{"compound": "BiSbO4", "space_group": "Cmc21", "method": "MACE-MPA-0+D3(BJ) (machine-learned potential)", "remark": "without LO-TO splitting", "highest Γ-point phonon frequency [cm⁻¹]": 782, "observed": "BiSbO4 (C2/c): highest zone-centre phonon 783 cm⁻¹ (powder, Raman)"}
{"compound": "NiCuGaAl", "space_group": "F-43m, cubic", "method": "SevenNet-l3i5 (machine-learned potential)", "remark": "without LO-TO splitting", "highest Γ-point phonon frequency [cm⁻¹]": 279}
{"compound": "Cu3Al3SiSe8", "space_group": "P-4", "method": "PET-OMAD-S (machine-learned potential)", "remark": "without LO-TO splitting", "highest Γ-point phonon frequency [cm⁻¹]": 418}
{"compound": "Cd₆Zn₂Se₅Te₃", "space_group": "P3m1, trigonal", "method": "DFT-PBEsol", "remark": "without LO-TO splitting", "highest Γ-point phonon frequency [cm⁻¹]": 221}
{"compound": "V2W3", "space_group": "R-3m", "method": "DFT-HSE06", "remark": "without LO-TO splitting", "highest Γ-point phonon frequency [cm⁻¹]": 301}
{"compound": "Au₃Zn₂Al", "space_group": "Cmmm, orthorhombic", "method": "DFT-r2SCAN", "remark": "without LO-TO splitting", "highest Γ-point phonon frequency [cm⁻¹]": 252}
{"compound": "SiSeH₂", "space_group": "Cm, monoclinic", "method": "optB88-vdW", "remark": "without LO-TO splitting", "highest Γ-point phonon frequency [cm⁻¹]": 4141}
{"compound": "As₄Se₃", "space_group": "R-3m, rhombohedral", "system": "at 3 GPa", "method": "DFT (LDA)", "remark": "without LO-TO splitting", "highest Γ-point phonon frequency [cm⁻¹]": 264}
{"compound": "B₂PSb", "space_group": "R3m, rhombohedral", "method": "DFT-PBEsol", "remark": "without LO-TO splitting", "highest Γ-point phonon frequency [cm⁻¹]": 767}
{"compound": "HfNb₂Mo₃", "space_group": "Cmmm, orthorhombic", "method": "DFT-r2SCAN", "remark": "without LO-TO splitting", "highest Γ-point phonon frequency [cm⁻¹]": 231}
{"compound": "ZnIn₂GeO₆", "space_group": "P-3m1, trigonal", "method": "DFT (LDA)", "remark": "without LO-TO splitting", "highest Γ-point phonon frequency [cm⁻¹]": 670}
{"compound": "MgLa₂Y", "space_group": "P4mm, tetragonal", "system": "-1.6% biaxial strain in the (001) plane", "method": "DFT-PBEsol", "remark": "without LO-TO splitting", "highest Γ-point phonon frequency [cm⁻¹]": 206}
{"compound": "Sc3CoIn2", "space_group": "P4/mmm", "method": "PET-OMat-S (machine-learned potential)", "remark": "without LO-TO splitting", "highest Γ-point phonon frequency [cm⁻¹]": 269}
{"compound": "Zr₂S₃Te", "space_group": "P3m1, trigonal", "system": "-1% biaxial strain in the (0001) plane", "method": "r²SCAN+rVV10", "remark": "without LO-TO splitting", "highest Γ-point phonon frequency [cm⁻¹]": 339}
{"compound": "Ti₂Ru₃Bi₂", "space_group": "R3m, rhombohedral", "method": "DFT-PBEsol", "remark": "without LO-TO splitting", "highest Γ-point phonon frequency [cm⁻¹]": 244}
{"compound": "AgAl₆", "space_group": "C2/m, monoclinic", "method": "DFT-PBEsol", "remark": "without LO-TO splitting", "highest Γ-point phonon frequency [cm⁻¹]": 324}
{"compound": "Rb₂HgBi", "space_group": "Cmcm, orthorhombic", "method": "DFT-r2SCAN", "remark": "without LO-TO splitting", "highest Γ-point phonon frequency [cm⁻¹]": 95}
{"compound": "Ga₃Al₃P₂Bi₄", "space_group": "P3m1, trigonal", "method": "DFT-PBEsol", "remark": "without LO-TO splitting", "highest Γ-point phonon frequency [cm⁻¹]": 397}
{"compound": "TiRuCoGa", "space_group": "F-43m, cubic", "system": "at 4 GPa", "method": "SevenNet-0 (machine-learned potential)", "remark": "without LO-TO splitting", "highest Γ-point phonon frequency [cm⁻¹]": 196}
{"compound": "Pt₄Ag", "space_group": "R-3m, rhombohedral", "method": "DFT-r2SCAN", "remark": "without LO-TO splitting", "highest Γ-point phonon frequency [cm⁻¹]": 176}
{"compound": "Sc₄Y₃N₇", "space_group": "Immm, orthorhombic", "method": "DFT-PBEsol", "remark": "without LO-TO splitting", "highest Γ-point phonon frequency [cm⁻¹]": 615}
{"compound": "RaSrSTe", "space_group": "R3m, rhombohedral", "system": "+3% uniaxial strain along [0001], other dimensions held", "method": "DFT-r2SCAN", "remark": "without LO-TO splitting", "highest Γ-point phonon frequency [cm⁻¹]": 173}
{"compound": "FeB-type MnB", "space_group": "Pnma", "system": "+2% biaxial strain in the (100) plane", "method": "PET-OMat-S (machine-learned potential)", "remark": "without LO-TO splitting", "highest Γ-point phonon frequency [cm⁻¹]": 717}
{"compound": "CsLiGeF₆", "space_group": "P312, trigonal", "method": "DFT-r2SCAN", "remark": "without LO-TO splitting", "highest Γ-point phonon frequency [cm⁻¹]": 610}